First-principles data

* Ga4NPSb2 (R3m), external pressure of 1 GPa: r2SCAN meta-GGA calculated energy gap 0.00 eV
* InGa6YN8 (P-42m): GFN1-xTB (tight binding) G_VRH 35.63 GPa, Young's modulus (Voigt–Reuss–Hill average) 95.02 GPa, elastic constant C11 134.0 GPa, elastic constant C12 73.20 GPa, elastic constant C13 77.24 GPa, elastic constant C33 132.3 GPa
* rocksalt zirconium monocarbide (Fm-3m): RPBE+SOC D(E) averaged from about 0.2 eV below to about 0.2 eV above E_F 0.151 states/eV per atom, average v_F 5.374 10⁵ m/s
* lead dibromide (PbBr2), 2D form: DFT (PBE) (remark: without LO-TO splitting) highest Γ-point phonon frequency 134 cm^-1
* PbAsO3 (Fm-3m), external pressure of 2 GPa: DFT (PBEsol) cell volume per atom 12.2 Å^3/atom
* indium oxide fluoride (InOF) (Fddd), under biaxial strain of +1.5% in the (010) plane: DFT (PBE) maximum distance from F to its first-shell neighbors 2.153 Å, (010) out-of-plane strain -1.489 %
* CuIn2SnO6 (P-6m2): r2SCAN+rVV10 net spin moment 0.12 Bohr magnetons per atom
* hcp palladium (P6_3/mmc), under biaxial strain of -2% in the (10-10) plane: rev-vdW-DF2 cell volume per atom 15.0 Å^3/atom [expt.: unstrained Pd (Fm-3m): volume = 14.71 Å³/atom (diffraction)]
* HfSiS (P4/nmm), under biaxial strain of +1% in the (001) plane: DFT (PBEsol) unit cell dimension a 3.538 Å, c-axis length 7.867 Å, density ρ 8.049 g/cc, mean nearest-neighbor separation 2.598 Å, minimum first-shell coordination distance d_min of Hf 2.647 Å, maximum distance from Hf to its first-shell neighbors 2.770 Å [expt.: unstrained HfSiS (tetragonal PbFCl type, P4/nmm): a = 3.52, c = 8 Å]
* Cd2SnGeO6 (R3): DFT-LDA hole eff. mass (directional harmonic avg.) 1.955 m0
* Na4In2SbAs (P4/mmm): revPBE (remark: doubtful) D(E) averaged from about 0.2 eV below to about 0.2 eV above E_F 0.508 states/eV per atom
* RbLiCd2Cl6 (P4/mmm), external pressure of 3 GPa: DFT (PBE) cell volume per atom 26.4 Å^3/atom
* LiTaF3 (R-3): LDA+U (remark: doubtful) average electron effective mass 0.22 m0
* Pb2NbSnO6 (Pmm2): DFT (PBE) D(E) averaged from about 0.2 eV below to about 0.2 eV above E_F 0.252 states/eV per atom
* AlGa2N3 (Cmc2_1), [010] axis strained uniaxially by +2.4%: HSE06@PBE calculated minimum direct energy gap 3.858 eV [expt.: AlGa2N3 (alloy, P63mc): band gap = 4.09 eV (film, photoluminescence peak)]
* Hf5ZrN6 (P-6m2), -2% biaxial strain in the (0001) plane: r2SCAN meta-GGA cell volume per atom 11.2 Å^3/atom
* ordered In0.4Al0.6N (R-3m), under biaxial strain of +2.4% in the (0001) plane: DFT (PBE) cell volume per atom 10.7 Å^3/atom
* ordered Mg0.5Zn0.5Se (P3m1), [11-20] axis strained uniaxially by +0.75%: RPBE+D3 average electron effective mass 0.14 m0
* ordered Ga0.5Al0.5N (Cm), under biaxial strain of +1% in the (100) plane: PET-OMat-S (machine-learned potential) cell volume per atom 11.3 Å^3/atom
* ordered HgSe0.5Te0.5 (R3m): PET-MAD-S 1.6+D3(BJ) (machine-learned potential) cell volume per atom 32.0 Å^3/atom
* MgAs2O6 (Cmmm): DFT (PBEsol) ΔE_f -1.59 eV atom⁻¹
* InGaAlAs3 (P3m1): PW91 cell volume per atom 26.0 Å^3/atom
* HfZrTi2W8 (P3m1): DFT (PBE) cell volume per atom 18.0 Å^3/atom
* PbSi4CGe4 (Imm2), under biaxial strain of +2% in the (001) plane: RPBE D(E) averaged from about 0.2 eV below to about 0.2 eV above E_F 0.115 states/eV per atom